Simulation summary

compound, space group, system, theory, V/N [Å3/atom], expt.
WMoGe2Si2, Cm, "biaxial ε_∥ = -1%, (010) plane", SevenNet-l3i5 (machine-learned potential), 14.5, -
corundum-type gallium(III) oxide, -, "biaxial ε_∥ = -2%, (0001) plane", GFN1-xTB (tight binding), 10.2, "unstrained Ga2O3 (C2/m): volume 10.44 Å³/atom (273 K, diffraction)"
MnPt6Ni5 intermetallic, P4/mmm, "biaxial ε_∥ = -1%, (001) plane", PET-OMat-S (machine-learned potential), 13.2, -
Mo2SeTe3, Pm, -, r²SCAN+D3(BJ), 24.4, -